How well do first-principles methods describe cubic Y2O3 (Ia-3)?

Shear modulus. Calculations give 60.7 GPa with BEEF-vdW, 66 GPa with DFT (r2SCAN), 67.1 GPa with DFT (LDA), 65.1 GPa with vdW-DF3-opt2, 64.5 GPa with DFT (PBEsol), 66 GPa with LAK, 66 GPa with r²SCAN+U+rVV10, 68.1 GPa with PBE0, 68.5 GPa with HSE06+D3, 67.7 GPa with r²SCANh, 62.6 GPa with DFT (PBE), 58.8 GPa with vdW-DF2, 65 GPa with optB86b-vdW and 68.2 GPa with hybrid DFT (HSE06). In the lab it is 66.3 GPa (single crystal, 295 K, Brillouin spectroscopy), 65 GPa and 67 GPa.

Cohesive energy. Calculations give 7.3 eV/atom with diffusion Monte Carlo on cohesion (with LDA's fixed nodes), 7.37 eV/atom with r²SCAN+rVV10 and 7.22 eV/atom with DFT (r2SCAN). In the lab it is 7.21 eV per atom (with the zero-point motion left in, extrapolated to 0 K, from enthalpies of formation and atomisation) and 7.27 eV per atom (cubic, atomization enthalpy at 298 K, thermochemical cycle).

Bulk modulus. Calculations give 149 GPa with DFT (PBEsol), 145 GPa with LAK, 160 GPa with DFT (LDA), 156 GPa with r²SCAN0, 149 GPa with PBE0, 138 GPa with DFT (PBE), 157 GPa with HSE06+D3, 134 GPa with BEEF-vdW, 132 GPa with PET-OMat, Reuss's bound at 300 K, on a structure that the potential relaxed and DFT didn't, 149 GPa with hybrid DFT (HSE06), 152 GPa with r²SCAN+rVV10, 143 GPa with B3LYP, 149 GPa with DFT (r2SCAN) and 144 GPa with rev-vdW-DF2. Experiment gives 145 GPa, 148.9 GPa (polycrystal, 99.7% dense, ultrasonic), 146 GPa (powder, equation of state) and 147 GPa (C-type cubic bixbyite, powder, high-pressure XRD).